compound, symmetry, system, observed, theory, remark, result
Al₆P₅As, "Pmm2, no. 25", -, -, DD-RSH-CAM, -, calculated bandgap 2.16 eV
Ba₄SrTe₅, "I4/mmm, no. 139", -, -, r²SCAN, -, formation energy -2.10 eV/atom
Sc₆IrRuPt₄, "C2/m, no. 12", -, -, BEEF-vdW, doubtful: it includes the strain energy of another functional's geometry, ΔE_mix vs. P-3m1 Sc₃RuPt₂ and P-3m1 Sc₃IrPt₂ -0.386 meV per atom
CaPt6B2, P6/mmm, -, -, SevenNet-0 (machine-learned potential), -, average volume per atom 16.8 A^3/atom
CsLaSe₂, "P-3m1, no. 164", -, -, GGA-PBEsol, -, long-wavelength refractive index n∞ averaged over polarisation directions 2.333; birefringence (ne − no) -0.194
indium monotelluride, "Fm-3m, no. 225", -, volume = 29.22 Å³/atom (diffraction), CHGNet 0.3.0 (machine-learned potential), -, average volume per atom 31.1 A^3/atom
Ti5MoN6, P-62m, -, -, GGA-PBEsol, -, average volume per atom 9.5 A^3/atom
calcium diantimonide, "Cmcm, no. 63", -, -, PET-OMAD-S (machine-learned potential), -, frequency of the lowest Γ-point optical mode (negative values denote imaginary frequencies) -27.46 cm^-1
CaNiGeH, P4/nmm, -, -, r²SCAN, -, basal-plane ρe-ph at 300 K 18.28 μΩ-cm; e-ph resistivity at 300 K (I ∥ c) 190.4 μΩ-cm; λ 0.398; electron MFP at 300 K 6.893 nm
CdHgTe2, P-4m2, 1 + 1 superlattice, -, GGA-PBEsol, doubtful: two programs disagree under PBEsol, "orientation-averaged phonon thermal conductivity at 300 K 1.845 W/(m·K); κL (⊥ c, 300 K) 1.900 W/(m·K); directionally averaged lattice thermal conductivity at 300 K without isotope scattering 1.854 W/(m·K)"
BaSnS₃, "C2/m, no. 12", -, -, WC, -, calculated Eg^dir 0.752 eV
CsGaH₄, "F-43m, no. 216", -, -, GGA-PBEsol, -, frequency of the lowest Γ-point optical mode (negative values denote imaginary frequencies) 75.96 cm^-1; mean electronic dielectric constant ε∞ 2.803; long-wavelength refractive index n∞ averaged over polarisation directions 1.674; birefringence (ne − no) 0.000
Cu₂GaAlO₄, "P-3m1, no. 164", -, -, PET-OMAD-S (machine-learned potential), -, elastic stiffness coefficient c44 28.56 GPa; ν_VRH 0.333; longitudinal sound velocity vl (polycrystalline) 6.683 km s⁻¹; transverse wave speed cT in a polycrystalline solid 3.348 km s⁻¹; Debye temperature (elastic) 512.0 K
Heusler Co₂FeSi, -, -3.6% [001] uniaxial strain, -, GGA-PBEsol, without LO-TO splitting, top zone-centre optical mode 340 cm^-1
NaLa₂FeO₆, "R-3, no. 148", -, -, GGA-PBEsol, -, elastic stiffness coefficient c44 34.95 GPa; max. atomic spin moment ms 2.261 Bohr magnetons; ν_VRH 0.340; longitudinal sound velocity vl (polycrystalline) 5.151 km s⁻¹; transverse wave speed cT in a polycrystalline solid 2.535 km s⁻¹; Debye temperature (elastic) 369.4 K
Zr₂NiIn, "P4/mmm, no. 123", -, -, optB86b-vdW, -, average volume per atom 18.8 A^3/atom
TiW₄, "R-3m, no. 166", at the lattice parameters of TiTa₄, -, WC, -, mean density of states in a window of roughly ±0.2 eV centred on EF 0.591 states/eV per atom
HfTiAuCu, "P4mm, no. 99", -, -, optB88-vdW, -, mean density of states in a window of roughly ±0.2 eV centred on EF 0.559 states/eV per atom; average vF 4.099 10⁵ m/s
BaCa3Sn2Bi2, Fmmm, -, -, r²SCAN, -, average distance from Ba to its 12 nearest neighbors 3.568 Å
Rb₄H₂O₂BrCl, "Pm, no. 6", -, -, PBEsol+D3(BJ), -, average volume per atom 23.1 A^3/atom
Al₃P₂Sb, "Cm, no. 8", at the lattice parameters of Ga₃P₂Sb, -, HISS, -, calculated Eg^dir 1.698 eV
B4 magnesium sulfide, -, initial structure: wurtzite, "MgS (cubic, Fm-3m): density = 2.68 g/cm³ (298 K)", r²SCAN, -, ρ 2.073 g/cm^3; average nearest-neighbor distance 2.446 Å; unit cell dimension a 4.022 Å; unit cell dimension c 6.446 Å; d_min(Mg–any atom) 2.446 Å
CsRbLi₂S₂, "P4mm, no. 99", -, -, GGA-PBEsol, -, static k value 8.8
AlBN2, R3m, at 15 GPa, -, r²SCAN, -, "frequency of the lowest Γ-point optical mode (negative values denote imaginary frequencies) 157.9 cm^-1; orientation-averaged phonon thermal conductivity at 300 K 82.33 W/(m·K); κL (⊥ c, 300 K) 94.62 W/(m·K); directionally averaged lattice thermal conductivity at 300 K without isotope scattering 84.55 W/(m·K)"
Zr₄AgSnC₂, "P-6m2, no. 187", -, -, r²SCAN, -, ρ 7.196 g/cm^3; average nearest-neighbor distance 2.500 Å; unit cell dimension a 3.340 Å; unit cell dimension c 14.71 Å; avg. NN distance at the Ag site (6 neighbors) 3.071 Å
Pb₃CdSn₂Se₆, "Amm2, no. 38", -, -, GGA-PBEsol, without LO-TO splitting, top zone-centre optical mode 148 cm^-1
Fe₃Ge, "Pm-3m, no. 221", -2% [111] uniaxial strain, -, GGA-PBEsol, -, calculated bandgap 0.00 eV
In₃Al₂N₂P₃, "R3m, no. 160", +2.4% [1-100] uniaxial strain, -, PET-OMAD-S (machine-learned potential), -, frequency of the lowest Γ-point optical mode (negative values denote imaginary frequencies) 40.45 cm^-1
InGa₃Sb₄Se₄, "Cm, no. 8", -, -, r2SCAN+D3(BJ), -, electron effective mass 0.25 m₀
V₄CN₃, "P2/m, no. 10", -, -, MACE-MPA-0 (machine-learned potential), -, average volume per atom 8.7 A^3/atom
Mg₂Zn₄Se₅Te, "P3m1, no. 156", -, -, PET-OMat-S (machine-learned potential), -, formation energy -0.83 eV/atom
AuMg₄, "I4/mmm, no. 139", -, -, HSE, doubtful: it relaxed to a cell whose proportions differ from the given one's by over 8%, formation energy -0.24 eV/atom